Within PBE, the WC-type molybdenum mononitride(112̄0) surface (d_slab = 4.3 Å) is found to have a work function Φ of 4.10 eV. Experiment gives MoN (phase not stated) a work function of 5.33 eV (capacitor top electrode material).
The (112̄0) facet of niccolite (nickel monoarsenide) (d_slab = 5.5 Å) was studied in PBEsol, where its work function Φ equals 4.92 eV.
the AgCuAl₂(112̄0) surface (P6̄m2, hexagonal) (d_slab = 7.1 Å) was studied in PBE, where its work function Φ equals 4.29 eV.
Within PBE, the WTiO₄(1 0 0) surface (I4̄m2, tetragonal) (d_slab = 3.9 Å) is found to have a work function Φ of 4.09 eV.
the YTi₂S₄I(1 0 1) surface (P4/mmm, tetragonal) (d_slab = 12.4 Å) was studied in PBEsol, where its work function Φ equals 4.79 eV.
A sheet of HfZrSe2Te2 (P2/m) (1 layer) was studied in PBE+D3(BJ), where its work function Φ equals 4.85 eV.
the Pb₃SSe₂(0 0 1) surface (Immm, orthorhombic) (d_slab = 19.6 Å) was studied in PBE+SOC, where its work function Φ equals 4.57 eV.
Within PBEsol, the (11-20) surface of WAlN2 (P3m1) (8.9 Å film) is found to have a work function Φ of 3.71 eV.
Within PBEsol, the Li₄MgHg₂Ge(112̄0) surface (R3m, rhombohedral) (d_slab = 4.6 Å) is found to have a work function Φ of 3.54 eV.
Within PBE, the InSn(0 1 0) surface (C2/m, monoclinic) (d_slab = 11.5 Å) is found to have a work function Φ of 3.85 eV.
Within MS2, a sheet of W2Mo2Te3Se5 (remark: doubtful) is found to have a work function Φ of 4.91 eV.
the tetragonal barium iron arsenide(1 0 0) surface (d_slab = 11.7 Å) was studied in PBEsol (remark: doubtful), where its work function Φ equals 3.81 eV. When BaFe2As2 (122-type iron arsenide, I4/mmm) is measured, the work function is 1.8 eV ((001) face, photoemission spectroscopy).